Calculations on Ge3SbTe2 in R3m with r2SCAN+D4 yield a total magnetic moment per atom of 0.00 Bohr magnetons per atom.
With DFT (PBE), we obtain for Rb₂Pt₃S₄ in No. 69 an atomic volume of 26.6 Å³ per atom. As measured, it has a volume of 25.59 Å³/atom (diffraction).
With r2SCAN meta-GGA, we obtain for Sr₂AsF in No. 156 a formation energy per atom of -2.26 eV atom⁻¹.
With r2SCAN meta-GGA, we obtain for Pr₂Mn₂O₃Se₂ in No. 139 (remark: 4f moments left out) a maximum magnetic moment on an individual atom of 3.90 Bohr magnetons, a saturation magnetization of 0.00 T and an energy gain of the FM state over the most stable alternative spin configuration of -185 meV per magnetic atom.
Calculations on Cs₂NaFeAs₂ in No. 72 with r2SCAN meta-GGA yield a maximum magnetic moment on an individual atom of 3.37 Bohr magnetons, a saturation magnetization of 0.00 T and an energy gain of the FM state over the most stable alternative spin configuration of -404 meV per magnetic atom.
With r2SCAN meta-GGA, we obtain for Lu₃Pd₃Tl₂Ga in No. 38 a total magnetic moment per atom of 0.00 Bohr magnetons per atom.
With HSEsol, we obtain for Sr3AsN in Pnma a formation energy per atom of -1.02 eV atom⁻¹.
With r2SCAN+rVV10, we obtain for Ga₄B₉N₉Se₄ in No. 156 a density ρ of 3.74 g cm⁻³ and an energy relative to competing phases of 5 meV/atom.
With r2SCAN+rVV10, we obtain for Cu2SO4 in Fddd a density ρ of 4.36 g cm⁻³, an energy relative to competing phases of 86 meV/atom and a cohesive energy of 4.25 eV atom⁻¹. Experimentally, it has a density of 3.605 g/cm³.
With PBEsol+DMFT at 600 K with a fixed double counting, we obtain for Cr₂Se₂Cl in No. 62 (double counting: fixed, kelvin: 600) a magnetic-ion PDOS normalized to the total DOS at the poorer DMFT gap edge (0 when the gap is absent or determined by a wide band) of 0.0 %.
With HSE06 hybrid DFT, we obtain for LuAc₂ScO₆ in No. 14 a formation energy per atom of -3.60 eV atom⁻¹.
Calculations on Mn₂CoPd₄ in No. 10 with r2SCAN meta-GGA yield a calculated band gap of 0.00 eV.